{"compound": "Zr3CN2", "space_group": "P-3m1, No. 164", "system": "(10-10) surface plane, 8.5 Å film", "method": "GGA-PBEsol", "electronic DOS in a window of about ±0.2 eV centered on the Fermi energy [states/eV per atom]": 0.337}
{"compound": "RuCuAl2", "space_group": "P4/mmm, No. 123", "system": "(110) surface plane, 8.6 Å film", "method": "GGA-PBEsol", "electronic DOS in a window of about ±0.2 eV centered on the Fermi energy [states/eV per atom]": 0.393}
{"compound": "Cd2SSe", "space_group": "Pmn21, No. 31", "method": "LAK", "remark": "doubtful: it includes the strain energy of another functional's geometry", "formation energy [eV atom⁻¹]": -0.9}
{"compound": "dhcp Al", "space_group": "P63/mmc, No. 194", "system": "(0001) surface plane, 16.6 Å film", "method": "GGA-PBE", "average nearest-neighbor distance [Å]": 2.840, "separation of the film's two opposite outermost atomic planes [Å]": 14.31, "minimum interatomic distance [Å]": 2.840}
{"compound": "FeAlO2Cl2", "space_group": "Pmm2, No. 25", "system": "two-dimensional crystal, 1 layer", "method": "rev-vdW-DF2", "remark": "not the ground state; doubtful", "electronic DOS in a window of about ±0.2 eV centered on the Fermi energy [states/eV per atom]": 0.514}
{"compound": "CdSnO3", "space_group": "C2/m", "method": "GGA-PBE", "remark": "without LO-TO splitting", "maximum zone-center phonon frequency (no LO-TO splitting) [cm⁻¹]": 603}
{"compound": "LiBaB3S6", "space_group": "Cc, No. 9", "method": "GGA-PBE", "cell length a [Å]": 15.22, "unit-cell edge length b [Å]": 8.913, "c lattice constant [Å]": 8.510, "density ρ [g cm⁻³]": 2.392, "average nearest-neighbor distance [Å]": 1.991, "lattice angle β of the conventional cell [°]": 117.4, "expt.": "a = 15.116, b = 8.824, c = 8.179 Å (diffraction, on the paper's own axes)"}
{"compound": "FeBi2Se4", "space_group": "R-3m, No. 166", "system": "two-dimensional crystal, 2 layers", "method": "rev-vdW-DF2", "magnetic moment per atom [μB per atom]": 0.6}
{"compound": "Ga3BP3Sb", "space_group": "P3m1, No. 156", "system": "neutral point defect P_Ga (site 2 of 3), 32-atom cell", "method": "GGA-PBEsol", "avg. 1NN radial relaxation around the defect (+ outward, − inward) [Å]": -0.042, "maximum atomic displacement in the host lattice [Å]": 0.170}
{"compound": "NbNi3", "space_group": "Pmmn, No. 59", "method": "optB88-vdW", "electronic DOS in a window of about ±0.4 eV centered on the Fermi energy [states/eV per atom]": 0.658}
{"compound": "orthorhombic CaCl2", "space_group": "Pnnm, No. 58", "system": "point defect Se_Cl, 1 in 16", "method": "PET-OMat-S+D3(BJ) (machine-learned potential)", "substitution energy E_sub [eV]": 3.4}
{"compound": "InGa3As2Sb2", "space_group": "P3m1, No. 156", "system": "(11-20) surface plane, 10.7 Å film", "method": "r²SCAN", "valence band maximum below the vacuum level [eV]": 4.9}